Calculated properties

1. AlRhRuMo (space group P4mm): PET-OMat-S (machine-learned potential) (remark: without LO-TO splitting) top zone-centre optical mode 330 1/cm
2. 2H-CuAlO2 (space group P63/mmc): PET-OMAD-S (machine-learned potential) (remark: without LO-TO splitting) top zone-centre optical mode 823 1/cm; vs experimental value: CuAlO2 (rhombohedral delafossite, R-3m): highest zone-centre phonon = 767.2 cm⁻¹ (Raman spectroscopy)
3. rubidium azide (space group P4/mmm), at 12 GPa: DFT (PBEsol) (remark: without LO-TO splitting) top zone-centre optical mode 2269 1/cm; vs experimental value: RbN3 (I4/mcm) at ambient pressure: highest zone-centre phonon = 2008 cm⁻¹ (infrared)
4. ScInN2 (space group R-3m): DFT (PBEsol) (remark: without LO-TO splitting) top zone-centre optical mode 580 1/cm
5. Ag$_{2}$Y (space group I4/mmm), on the lattice of ScAg2: PET-OMAD-S (machine-learned potential) (remark: without LO-TO splitting) top zone-centre optical mode 221 1/cm
6. MoP (space group P-6m2): DFT (PBEsol) (remark: without LO-TO splitting) top zone-centre optical mode 412 1/cm; vs experimental value: highest zone-centre phonon = 409 cm⁻¹ (single crystal, Raman at room temperature)
7. Ti2RuCu (space group P4mm): PET-OMAD-S (machine-learned potential) (remark: without LO-TO splitting) top zone-centre optical mode 298 1/cm
8. γ''-Ni$_{3}$Nb: PET-OMAD-S (machine-learned potential) (remark: without LO-TO splitting) top zone-centre optical mode 240 1/cm
9. beryllium carbide (space group Fm$\bar{3}$m): DFT (PBEsol) (remark: without LO-TO splitting) top zone-centre optical mode 712 1/cm
10. B20 AlPt (space group P2$_{1}$3): DFT (PBEsol) (remark: without LO-TO splitting) top zone-centre optical mode 347 1/cm
11. Al$_{2}$RhIr (space group P3m1): DFT (PBEsol) (remark: without LO-TO splitting) top zone-centre optical mode 378 1/cm
12. Al$_{3}$P$_{2}$Sb (space group I$\bar{4}$m2): DFT (PBEsol) (remark: without LO-TO splitting) top zone-centre optical mode 410 1/cm
13. rhombohedral sodium azide, at 2.5 GPa: DFT (PBEsol) (remark: without LO-TO splitting) top zone-centre optical mode 2287 1/cm
14. lithium barium fluoride (space group Pm$\bar{3}$m), +3% uniaxial strain along [001]: DFT (PBEsol) (remark: without LO-TO splitting) top zone-centre optical mode 413 1/cm
15. TiSiC$_{2}$ (space group P$\bar{4}$m2): PET-OMat-S (machine-learned potential) (remark: without LO-TO splitting) top zone-centre optical mode 732 1/cm
16. ZnBeSeTe (space group R3m): PET-OMAD-S (machine-learned potential) (remark: without LO-TO splitting) top zone-centre optical mode 514 1/cm